{"formula": "ordered Mg₀.₅Zn₀.₅S", "sg": "Pna2₁, #33", "case": "under biaxial strain of -0.5% in the (001) plane", "xc": "r2SCAN meta-GGA", "energy relative to the unstrained cell [meV/atom]": 0.410, "mean in-plane stress, positive in tension [GPa]": -0.628}
{"formula": "dehydroxylated pyrophyllite (Al₂Si₄O₁₁)", "case": "uniaxial strain ∥ [010]: -1.5%", "xc": "rVV10", "energy relative to the unstrained cell [meV/atom]": 1.391, "uniaxial stress, positive in tension [GPa]": -2.216}
{"formula": "Ga₂AlPAs₂", "sg": "P3m1, #156", "xc": "DFT (PBEsol)", "bulk modulus [GPa]": 76}
{"formula": "K2Na2HgAs2", "sg": "R-3m", "xc": "DFT (PBEsol)", "lowest optical phonon at the zone centre (negative if imaginary) [cm⁻¹]": 34.84}
{"formula": "AgSeO3", "sg": "P21/m", "xc": "mBEEF", "calculated smallest direct gap [eV]": 1.070}
{"formula": "CrFeB₈", "sg": "P2/m, #10", "xc": "SOGGA", "density of states within about 0.4 eV of the Fermi level [states/eV per atom]": 0.267, "energy of mixing from FeB4 and CrB4 in the Pnnm structure [meV/atom]": -3.264}
{"formula": "Be₂SnZn₂S₅", "sg": "Imm2, #44", "xc": "HSE06 hybrid DFT", "formation energy [eV/atom]": -0.82}
{"formula": "Ti₂MoAl", "sg": "Fm3̄m, #225", "xc": "RPA@r2SCAN", "formation energy [eV/atom]": -0.31}
{"formula": "LiMgH3", "sg": "R3c", "xc": "AFQMC", "cohesive energy [eV/atom]": 2.417}
{"formula": "RuAl5", "sg": "P-62m", "xc": "DFT (PBEsol)", "volume [Å³/atom]": 14.7}
{"formula": "Sr₂ZnO₂Br₂", "sg": "C2/m, #12", "case": "under biaxial strain of +1% in the (100) plane", "xc": "MACE-MPA-0 (machine-learned potential)", "energy relative to the unstrained cell [meV/atom]": 0.882, "mean in-plane stress, positive in tension [GPa]": 0.617}
{"formula": "Ag₂ZnGeSeTe₃", "sg": "Cm, #8", "xc": "OFR2", "calculated band gap [eV]": 0.00}
{"formula": "HfCo₂B₂", "sg": "I4/mmm, #139", "xc": "DFT (PBEsol)", "resistivity times mean free path, ρλ (in the basal plane) [10⁻¹⁶ Ω m²]": 12.48, "resistivity times mean free path, ρλ (along c) [10⁻¹⁶ Ω m²]": 6.161, "Poisson's ratio (Hill average)": 0.226, "longitudinal speed of sound in a polycrystal [km/s]": 6.886, "transverse speed of sound in a polycrystal [km/s]": 4.096, "elastic Debye temperature [K]": 628.9}
{"formula": "Ca₂MgO₃", "sg": "P3̄m1, #164", "xc": "PBEsol+D3(BJ)", "bulk modulus [GPa]": 132}
{"formula": "Ta₃W₆Nb₂Mo", "sg": "Immm, #71", "xc": "DFT (PBEsol)", "calculated band gap [eV]": 0.00}
{"formula": "Ni₃N", "sg": "P6̄m2, #187", "xc": "r2SCAN meta-GGA", "magnetic moment [μB/atom]": 0.18}
{"formula": "V2Al3", "sg": "P4/m", "xc": "PET-MAD-S 1.6 (machine-learned potential)", "lowest optical phonon at the zone centre (negative if imaginary) [cm⁻¹]": 150.6}
{"formula": "ordered Cs₀.₇₅Rb₁.₂₅Se", "sg": "Pm, #6", "case": "in the Cs₃Rb₅Te₄ lattice", "xc": "DFT (PBEsol)", "calculated smallest direct gap [eV]": 1.473}
{"formula": "MgHg₂Te₃", "sg": "Cmc2₁, #36", "xc": "CAM-B3LYP", "calculated band gap [eV]": 3.39}
{"formula": "ordered TlCu₃Se₁.₅S₀.₅", "sg": "Cm, #8", "xc": "DFT-LDA", "remark": "doubtful: the gap is so narrow that the bands may be crossed or inverted", "calculated band gap [eV]": 0.09}
{"formula": "ordered Sc₂Se₁.₅S₀.₅Te", "sg": "C2, #5", "xc": "PET-MAD-S 1.6 (machine-learned potential)", "remark": "without LO-TO splitting", "highest zone-center phonon [cm-1]": 291}
{"formula": "Sc₃Cu₂Zn", "sg": "P4/mmm, #123", "case": "uniaxial [110] strain of +1%, laterally clamped", "xc": "r2SCAN+D3(BJ)-ATM", "density of states within about 0.2 eV of the Fermi level [states/eV per atom]": 0.625, "energy relative to the unstrained cell [meV/atom]": 0.912, "uniaxial stress, positive in tension [GPa]": 1.605}
{"formula": "Sr2TiO4", "sg": "Pbam", "xc": "PET-MAD-S 1.6+D3(BJ) (machine-learned potential)", "volume [Å³/atom]": 13.6, "observed": "Sr2TiO4 (I4/mmm): volume 13.58 Å³/atom (diffraction)"}
{"formula": "YNiRh", "sg": "P6̄m2, #187", "xc": "r2SCAN meta-GGA", "formation energy [eV/atom]": -0.55}